DFT results

tetragonal La<sub>2</sub>Pd<sub>2</sub>Pb [P4/mbm] by r2SCAN => lattice constant a 8.036 Å, lattice constant c 3.920 Å; vs experimental value: a = 7.951, c = 3.934 Å (diffraction)